Computed values

| Formula | Space group | Case | Theory | Result | experiment |
|---|---|---|---|---|---|
| CsAu (caesium auride) | Pm-3m, cubic | - | PBEsol | lattice constant a 4.150 Å; density 7.664 g/cm³; mean distance to the nearest neighbour 3.594 Å; shortest distance from Au to its first shell of neighbours 3.594 Å; longest distance from Au to its first shell of neighbours 3.594 Å | a = 4.263 Å (CsCl type), density = 7.065 g/cm³ (CsCl type) |
| Be (beryllium) | P6₃/mmc, hexagonal | - | PBEsol | lattice constant a 2.261 Å; lattice constant c 3.551 Å; density 1.903 g/cm³; mean distance to the nearest neighbour 2.204 Å | a = 2.29, c = 3.58 Å (hexagonal), density = 1848 kg/m³ (standard conditions) |
| AlBPSb | P3m1 | at 9 GPa | PBEsol | lattice constant a 3.644 Å; lattice constant c 6.190 Å; density 4.444 g/cm³; mean distance to the nearest neighbour 2.103 Å; shortest distance from P to its first shell of neighbours 1.944 Å; longest distance from P to its first shell of neighbours 1.944 Å | - |
| bcc elemental lithium | - | started as bcc | PBEsol | lattice constant a 3.426 Å; density 0.573 g/cm³; mean distance to the nearest neighbour 2.967 Å; shortest distance from Li to another atom 2.967 Å | a = 3.47 Å (bcc), density = 0.534 g/cm³ (specific gravity) |
| InGaAlP3 | P3m1 | - | r2SCAN | lattice constant a 3.961 Å; lattice constant c 9.751 Å; density 3.816 g/cm³; mean distance to the nearest neighbour 2.390 Å | - |
| SiC (carborundum) | P3m1, trigonal | at 7.5 GPa | PBEsol | lattice constant a 3.048 Å; lattice constant c 12.47 Å; density 3.320 g/cm³; mean distance to the nearest neighbour 1.866 Å; shortest distance from Si to its first shell of neighbours 1.865 Å; longest distance from Si to its first shell of neighbours 1.874 Å | SiC (4-layer polytype, P63mc) at ambient pressure: density = 3.2 g/cm³ (ceramic, sintered, mixed 4H/6H, powder with 1.69 wt% O) |
| GaIn₂N₃ | P-3m1, trigonal | +2% biaxial strain in the (0001) plane | PBEsol | lattice constant a 3.248 Å; lattice constant c 7.752 Å; density 8.004 g/cm³; mean distance to the nearest neighbour 2.256 Å; shortest distance from Ga to its first shell of neighbours 2.202 Å; longest distance from Ga to its first shell of neighbours 2.202 Å | - |
| δ-TiH2 | Fm-3m | - | PBEsol | lattice constant a 4.375 Å; density 3.957 g/cm³; mean distance to the nearest neighbour 1.894 Å; mean distance from Ti to its 8 nearest neighbours 1.894 Å | a = 4.44 Å (fcc), density = 3.752 g/cm³ (fcc) |
| alpha-zirconium | - | +2% biaxial strain in the (0001) plane | PBEsol | lattice constant a 3.245 Å; lattice constant c 5.038 Å; density 6.594 g/cm³; mean distance to the nearest neighbour 3.139 Å; shortest distance from Zr to its first shell of neighbours 3.139 Å; longest distance from Zr to its first shell of neighbours 3.245 Å | unstrained Zr (P63/mmc): density = 6570 kg/m³ (300 K); unstrained Zr (hcp, P63/mmc): a = 3.22, c = 5.123 Å |
| D022 titanium trialuminide | I4/mmm, tetragonal | at 3 GPa | PBEsol | lattice constant a 3.784 Å; lattice constant c 8.480 Å; density 3.523 g/cm³; mean distance to the nearest neighbour 2.676 Å; shortest distance from Al to its first shell of neighbours 2.676 Å; longest distance from Al to its first shell of neighbours 2.842 Å | TiAl3 (D0_22, I4/mmm) at ambient pressure: a = 3.85, c = 8.59 Å; TiAl3 (I4/mmm) at ambient pressure: density = 3.3 g/cm³ |
| marcasite-type iron diselenide | - | - | PBEsol | lattice constant a 4.726 Å; lattice constant b 5.694 Å; lattice constant c 3.549 Å; density 7.435 g/cm³; mean distance to the nearest neighbour 2.330 Å | a = 4.804, b = 5.784, c = 3.586 Å (diffraction, on the paper's own axes), density = 7.134 g/cm³ (ferroselite, 298 K, X-ray cell volume) |
| Co₂LaB₂ | I4/mmm, tetragonal | - | PBEsol | lattice constant a 3.557 Å; lattice constant c 10.13 Å; density 7.209 g/cm³; mean distance to the nearest neighbour 2.182 Å; shortest distance from La to its first shell of neighbours 3.027 Å; longest distance from La to its first shell of neighbours 3.557 Å | a = 3.617 Å (298 K) |
| rock-salt CaS | Fm-3m | - | PBEsol | lattice constant a 5.631 Å; density 2.683 g/cm³; mean distance to the nearest neighbour 2.816 Å; mean distance from S to its 6 nearest neighbours 2.816 Å | a = 5.69 Å (powder, X-ray diffraction), density = 2.602 g/cm³ (oldhamite, X-ray) |
| Ni₃Si (trinickel silicide) | Pm-3m, cubic | - | PBEsol | lattice constant a 3.461 Å; density 8.177 g/cm³; mean distance to the nearest neighbour 2.447 Å; shortest distance from Ni to its first shell of neighbours 2.447 Å; longest distance from Ni to its first shell of neighbours 2.447 Å | a = 3.5 Å (L1_2), density = 7.857 g/cm³ (X-ray) |
| AlSc₂N₃ | I4/mmm, tetragonal | +1.5% uniaxial strain along [001] | PBEsol | lattice constant a 3.083 Å; lattice constant c 13.15 Å; density 4.220 g/cm³; mean distance to the nearest neighbour 2.121 Å; shortest distance from Sc to its first shell of neighbours 2.138 Å; longest distance from Sc to its first shell of neighbours 2.335 Å | - |
| ordered Sn₀.₂₅Si₀.₇₅ | P-4m2, tetragonal | +1.5% biaxial strain in the (001) plane | r2SCAN | lattice constant a 4.093 Å; lattice constant c 5.686 Å; density 3.538 g/cm³; mean distance to the nearest neighbour 2.455 Å; shortest distance from Si to its first shell of neighbours 2.415 Å; longest distance from Si to its first shell of neighbours 2.574 Å | - |
| MoSi2-type Al₂Os | - | +1% biaxial strain in the (110) plane | PBEsol | lattice constant a 3.164 Å; lattice constant c 8.371 Å; density 9.678 g/cm³; mean distance to the nearest neighbour 2.598 Å; shortest distance from Os to its first shell of neighbours 2.598 Å; longest distance from Os to its first shell of neighbours 3.164 Å | unstrained Al2Os (I4/mmm): a = 3.162, c = 8.302 Å |
| NaN₃ (sodium azide) | R-3m, rhombohedral | at 5 GPa | r2SCAN | lattice constant a 3.361 Å; lattice constant c 15.21 Å; density 2.176 g/cm³; mean distance to the nearest neighbour 1.474 Å; shortest distance from N to its first shell of neighbours 1.175 Å; longest distance from N to its first shell of neighbours 1.175 Å | NaN3 (F5_1 type, R-3m) at ambient pressure: a = 3.64, c = 15.2 Å; NaN3 (F5_1, trigonal, R-3m) at ambient pressure: density = 1.846 g/cm³ |
| LaScO₃ (lanthanum scandium oxide) | P-6m2, hexagonal | - | PBEsol | lattice constant a 5.940 Å; lattice constant c 2.993 Å; density 4.210 g/cm³; mean distance to the nearest neighbour 2.208 Å; shortest distance from La to its first shell of neighbours 2.395 Å; longest distance from La to its first shell of neighbours 2.395 Å | LaScO3 (perovskite, Pnma): density = 5.786 g/cm³ (from unit-cell volume) |
| L10 ZnPt | - | at 7.5 GPa | PBEsol | lattice constant a 2.811 Å; lattice constant c 3.422 Å; density 15.99 g/cm³; mean distance to the nearest neighbour 2.623 Å; shortest distance from Zn to its first shell of neighbours 2.623 Å; longest distance from Zn to its first shell of neighbours 2.811 Å | ZnPt (P4/mmm) at ambient pressure: a = 2.864, c = 3.51 Å (diffraction) |
| LiPtAl2 | Fm-3m | - | PBEsol | lattice constant a 6.037 Å; density 7.728 g/cm³; mean distance to the nearest neighbour 2.614 Å | a = 5.991 Å (diffraction) |
| wurtzite zinc monosulfide | P6₃mc, hexagonal | +0.75% biaxial strain in the (0001) plane | PBEsol | lattice constant a 3.807 Å; lattice constant c 6.172 Å; density 4.178 g/cm³; mean distance to the nearest neighbour 2.324 Å; shortest distance from Zn to its first shell of neighbours 2.324 Å; longest distance from Zn to its first shell of neighbours 2.326 Å | unstrained ZnS (wurtzite 2H, P63mc): density = 4.089 g/cm³ (X-ray density); unstrained ZnS (wurtzite, P63mc): a = 3.82, c = 6.238 Å |
| TiSiC₂ | P-4m2, tetragonal | -1.6% biaxial strain in the (110) plane | PBEsol | lattice constant a 3.186 Å; lattice constant c 4.533 Å; density 3.609 g/cm³; mean distance to the nearest neighbour 1.930 Å; shortest distance from C to its first shell of neighbours 1.903 Å; longest distance from C to its first shell of neighbours 2.010 Å | - |
| wurtzite InN | P63mc | +2.4% biaxial strain in the (0001) plane | PBEsol | lattice constant a 3.616 Å; lattice constant c 5.590 Å; density 6.759 g/cm³; mean distance to the nearest neighbour 2.173 Å; shortest distance from In to its first shell of neighbours 2.173 Å; longest distance from In to its first shell of neighbours 2.178 Å | unstrained InN (P63mc): density = 7 g/cm³; unstrained InN (hexagonal, P63mc): a = 3.54, c = 5.705 Å |